{"formula": "Cd2Zn3Se4Te", "sg": "Imm2, orthorhombic", "xc": "r²SCAN+D4+SOC", "remark": "doubtful: it includes the strain energy of another functional's geometry", "formation energy [eV atom⁻¹]": -0.7}
{"formula": "PdAuSn", "sg": "I4mm, tetragonal", "case": "at the lattice parameters of AgAuSn", "xc": "HISS", "remark": "doubtful", "average Fermi velocity [10⁵ m/s]": 10.31}
{"formula": "InGa2BN4", "sg": "R3m, rhombohedral", "xc": "GFN1-xTB (tight binding)", "V/N [A^3/atom]": 12}
{"formula": "TaMo7", "sg": "P4/mmm, tetragonal", "xc": "DFT-r2SCAN", "density ρ [g/cm3]": 11.14, "average nearest-neighbour interatomic distance [Å]": 2.738, "a [Å]": 4.476, "c [Å]": 6.346, "mean bond length between the Ta site and its 8 nearest neighbours [Å]": 2.755}
{"formula": "full-Heusler Ba2AuSb", "xc": "SCAN", "calculated lowest direct band-gap energy E_dir [eV]": 1.223}
{"formula": "PbZnSnS3", "sg": "P3m1, trigonal", "xc": "DFT-PBEsol", "density ρ [g/cm3]": 6.225, "average nearest-neighbour interatomic distance [Å]": 2.687, "a [Å]": 3.905, "c [Å]": 9.848, "mean bond length between the Zn site and its 6 nearest neighbours [Å]": 2.619}
{"formula": "Be2CdHgTe4", "sg": "I-4, tetragonal", "xc": "DFT-PBEsol", "wavenumber of the lowest-lying optical phonon at the Brillouin zone centre (negative if imaginary) [cm-1]": 39.49}
{"formula": "Ba2SrMg2Sb4", "sg": "C2/m", "case": "on the lattice of Ba2SrMg2As4", "xc": "GAM", "calculated E_gap [eV]": 0.0}
{"formula": "WAs2", "sg": "C2/m, monoclinic", "case": "-0.5% (001) biaxial strain", "xc": "DFT-HSE06", "N(E) within ~0.2 eV of EF [states/eV per atom]": 0.206, "strain energy [meV/atom]": 0.805, "avg. in-plane stress (+ = tension) [GPa]": -1.725}
{"formula": "Ge3Si2", "sg": "I41/amd", "xc": "HISS", "remark": "without LO-TO splitting", "highest-frequency Γ mode without LO–TO splitting [cm-1]": 498}
{"formula": "TiAl", "sg": "P63/mmc, hexagonal", "xc": "DFT-r2SCAN", "V/N [A^3/atom]": 17}
{"formula": "AlB2-type YB2", "sg": "P6/mmm, hexagonal", "experiment": "resistivity 39 μΩ cm (AlB2 type, single crystal, in the basal plane), resistivity 39 μΩ cm (300 K)", "xc": "DFT-PBEsol", "basal-plane resistivity due to electron-phonon scattering at 300 K [μΩ cm]": 11.96, "c-axis resistivity due to electron-phonon scattering at 300 K [μΩ cm]": 14.44, "total EPC strength λ": 0.375, "mean free path of electrons at 300 K [nm]": 10.18}
{"formula": "ordered Si0.5Ge0.5O2", "sg": "P1, triclinic", "case": "+0.5% (100) biaxial strain", "xc": "MACE-MPA-0 (machine-learned potential)", "V/N [A^3/atom]": 14}
{"formula": "Ba2SeH2", "sg": "I4/mmm, tetragonal", "xc": "DFT-HSE06", "wavenumber of the lowest-lying optical phonon at the Brillouin zone centre (negative if imaginary) [cm-1]": 70.90}
{"formula": "Ga4BAs5", "sg": "I-4, tetragonal", "xc": "DFT-PBEsol", "V/N [A^3/atom]": 20}
{"formula": "PtSe", "sg": "P42/mmc", "xc": "DFT (LDA)", "N(E) within ~0.2 eV of EF [states/eV per atom]": 0.118, "average Fermi velocity [10⁵ m/s]": 2.195}